Computed values

| formula | space group | case | theory | remark | volume [Å³/atom] | experiment |
|---|---|---|---|---|---|---|
| kesterite-type Cu₂ZnSnS₄ | - | - | r²SCAN+SOC | - | 19.8 | volume 20.02 Å³/atom (293 K, diffraction) |
| K2NiF4-type Cs₂CdCl₄ | - | - | PET-OMAD-S (machine-learned potential) | - | 32.7 | volume 33.36 Å³/atom (diffraction) |
| CsGeF₃ | P2₁/m, no. 11 | - | SevenNet-l3i5+D3(BJ) (machine-learned potential) | - | 22.8 | - |
| PdGe | P213 | at 15 GPa | DFT (LDA) | - | 14.0 | PdGe (Pnma) at ambient pressure: volume 15.75 Å³/atom (diffraction) |
| Ag2Cu2InSn | I4mm | - | DFT-r2SCAN | - | 18.1 | - |
| scandium sulfide (ScS) | P6̄m2, no. 187 | - | DFT-r2SCAN | - | 18.1 | ScS (Fm-3m): volume 17.23 Å³/atom (diffraction) |
| intermetallic Pt₃Rh | P6̄m2, no. 187 | - | DFT-r2SCAN | - | 15.0 | - |
| intermetallic Zr₂RuIn | P4/mmm, no. 123 | - | DFT-HSE06 | - | 19.8 | - |
| Pb2HfNbO6 | R3m | - | DFT-r2SCAN | - | 13.9 | - |
| W₂Mo₂GeSi₇ | P4mm, no. 99 | - | r²SCAN+D3(BJ)-ATM | - | 13.5 | - |
| calcium cadmium vanadium oxide (CaCdV₂O₇) | C2, no. 5 | - | DFT-r2SCAN | - | 14.5 | - |
| Ca₄GeSe₅ | I4, no. 79 | - | DFT-PBEsol | - | 24.8 | - |
| silver zinc indium sulfide (AgZnInS₃) | Cm, no. 8 | - | DFT-PBEsol | doubtful: it relaxed to a cell whose proportions differ from the given one's by over 8% | 22.2 | - |
| intermetallic Sc₃RuPt₂ | P4/mmm, no. 123 | - | vdW-DF2 | - | 18.6 | - |
| titanium niobium boride (TiNbB₂) | Pm, no. 6 | - | r²SCAN+SOC | - | 11.0 | - |
| Ga₂NP | Pmm2, no. 25 | - | MACE-MPA-0 (machine-learned potential) | - | 16.0 | - |
| Pb₂Sn₂SeSTe₂ | Pm, no. 6 | - | DFT-r2SCAN | - | 30.6 | - |
| In₃GaP₃As | Amm2, no. 38 | - | PET-MAD-S 1.6 (machine-learned potential) | - | 25.0 | - |
| cadmium tungsten molybdenum nitride (Cd₂WMoN₄) | P6̄m2, no. 187 | - | MACE-MPA-0 (machine-learned potential) | - | 11.6 | - |
| Mg₂Hg₂Se₃Te | P3m1, no. 156 | - | DFT-PBEsol | - | 29.1 | - |
| bismuth gallium selenide (BiGaSe₃) | R3m, no. 160 | - | r²SCAN+rVV10 | - | 25.4 | - |
| intermetallic Zr₂TiSn | P4/mmm, no. 123 | - | DFT-PBEsol | - | 20.1 | - |
| barium calcium selenide (BaCaSe₆) | Amm2, no. 38 | - | PET-OMat-S+D3(BJ) (machine-learned potential) | - | 29.7 | - |
| scandium indium aluminum nitride (Sc₆InAlN₈) | R3m, no. 160 | - | PET-OMat-S+D3(BJ) (machine-learned potential) | - | 11.0 | - |
| In₂GaP₂Sb | I4̄m2, no. 119 | pressurized to 0.5 GPa | DFT-PBEsol | - | 26.0 | - |
| monoclinic AlNbO₄ | C2/m, no. 12 | - | MACE-MPA-0 (machine-learned potential) | - | 12.3 | - |
| MgTaN2 | R-3m | - | HISS | - | 10.2 | - |
| BaSr₂Tl₃S₃Cl₃ | Cm, no. 8 | - | r²SCAN+rVV10 | - | 31.2 | - |
| MgCN₂ | R3̄m, no. 166 | pressurized to 4 GPa | DFT-PBEsol | - | 10.4 | - |
| Mg₂Be₃S₂Se₃ | R3m, no. 160 | - | BEEF-vdW | - | 19.8 | - |
| barium magnesium oxide (BaMg₂O₃) | Immm, no. 71 | pressurized to 2 GPa | PET-OMAD-S (machine-learned potential) | - | 13.0 | - |
| chalcopyrite ZnSnAs₂ | I4̄2d, no. 122 | -0.8% [001] uniaxial strain | DFT-PBEsol | - | 25.0 | unstrained ZnSnAs2 (I-42d): volume 25.04 Å³/atom (diffraction) |